First-principles data

Task: estimate the HSE06@PBE result for LiBaBi in P63/mmc.
Answer: theoretical bandgap 0.9 eV

Q: What does GW (G₀W₀@PBE) give for zinc-blende AlAs in F-43m?
A: The theoretical bandgap is 1.9 eV.
When AlAs (F-43m) is measured, the band gap is 2.16 eV.

Q: What does PBEsol give for PbGe in F-43m (lattice fixed to that of SnGe)?
A: The theoretical bandgap is 0.0 eV.

Task: estimate the PBE result for TaWMoRh in F-43m.
Answer: theoretical bandgap 0.0 eV